Within r2SCAN+rVV10, a (121)-oriented surface of In2O2Y5 in Imma is found to have a surface formation energy of 1.13 J/m2.
Measurements on AlSb (F-43m) find a volume of 28.86 Å³/atom (diffraction). Within HSE06+D3, wurtzite AlSb in P63mc is found to have a volume of 28.2 Å^3/atom.
Within r²SCAN, AgIn3La2 in P3m1 is found to have an elastic shear modulus of 35 GPa and a Young's modulus (Y) of 88 GPa.
Within a search for surface states (r2SCAN), AsBaFZn in P4/nmm is found to have a theoretical in-gap extent of unoccupied surface states below the bulk CBM of 0.00 eV, a theoretical extent of occupied surface states into the band gap of 0.10 eV and a theoretical combined extension of occupied and unoccupied surface states into the gap of 0.10 eV.